DFT results

(10-10)-oriented BaTlSb surface (P6_3mc), d_slab = 4.2 Å by r2SCAN → electron affinity 3.00 eV
Zr3ZnO (Cmcm) by PBEsol → elastic Debye temperature 425.2 K
ZrMo3C2N2 (C2/m) by PET-OMat-S (machine-learned potential) → volume 11.0 Å³/atom
La3AuAg3 (Imm2) by r2SCAN+SOC → density of states within about 0.2 eV of the Fermi level 0.840 states/eV per atom
(100)-oriented USbS surface (P4/nmm), d_slab = 10.0 Å by LDA (remark: doubtful: it includes the strain energy of another functional's geometry) → surface energy 0.89 J/m2
(11-20)-oriented Ti4AuZnC2 surface (P-6m2), d_slab = 7.6 Å by HISS (remark: doubtful: it includes the strain energy of another functional's geometry) → surface energy 2.32 J/m2
Sn4PtS10 (C2/m), sheet, 2 layers by rev-vdW-DF2 (remark: doubtful) → electron effective mass 0.52 m_e
(11-20)-oriented Mg4PtPdGe2 surface (P-6m2), d_slab = 8.8 Å by HSE06 → computed band gap 0.00 eV
La5Ru2Sn (Fmmm), O_i (q = 0) defect, 32-atom cell, chemical potentials of the pure elements by LDA (remark: doubtful: it includes the strain energy of another functional's geometry) → formation energy -5.80 eV
ThRhSb (F-43m), (110) surface, 7.0 Å film by TASK → electron affinity 2.73 eV
WMoVSe6 (Cm), sheet, 1 layer thick by rVV10 → formation energy -0.46 eV/atom
MgPt2Ga (P6_3/mmc), C_i (q = 0) defect, supercell of 32 atoms by HSE06 → density of states within about 0.4 eV of the Fermi level 0.243 states/eV per atom
(001)-oriented Sr5Ca2 surface (C2/c), d_slab = 15.9 Å by r2SCAN (remark: doubtful: it includes the strain energy of another functional's geometry) → surface energy 0.50 J/m2
Bi3SbSe3Te3 (Cm), Pb substituting for Bi (site 2 of 3), 1 in 9 by optPBE-vdW (remark: doubtful: the moment doesn't fit the electron count, so bands are partly filled on this k-mesh) → net spin moment of the cell 0.533 μB, largest spin moment on one atom 0.052 μB
Ga8Te3Se5 (P3m1) by MACE-MPA-0+D3(BJ) (machine-learned potential) → formation energy -0.48 eV/atom
(010)-oriented In2Al surface (Fddd), d_slab = 9.7 Å by vdW-DF (remark: doubtful) → density of states within about 0.2 eV of the Fermi level 0.410 states/eV per atom
Y3Ir (Pnma) by TM (remark: doubtful: it includes the strain energy of another functional's geometry) → formation energy -0.47 eV/atom
Sr2Zn3O5 (Immm), (010) surface, 4.2 Å film by r2SCAN+D3(BJ) → electron affinity 2.66 eV
Ti2Co3Ni4Al5 (P4mm), Ir substituting for Co (site 2 of 3), 16.7% Ir by PBEsol → density of states within about 0.4 eV of the Fermi level 0.702 states/eV per atom
EuGe2-type BaSi2 by mBEEF → volume 25.4 Å³/atom [experiment: volume 25.20 Å³/atom (diffraction)]
NbRhAl2 (P4/mmm), (110) surface, 8.3 Å film by PBEsol → surface energy 2.10 J/m2
Ag4Ga4Se3S5 (P1) by r2SCANh → computed band gap 2.03 eV
Pd5Ag2Au (Cmmm) by OFR2 (remark: doubtful: it includes the strain energy of another functional's geometry) → energy of mixing from Pd5Ag3 and Pd5Au3 in the Cmmm structure -3.648 meV/atom
InAl2B3N6 (Cm), neutral B interstitial, 36-atom cell by LDA (remark: doubtful) → net spin moment of the cell 0.408 μB, largest spin moment on one atom 0.194 μB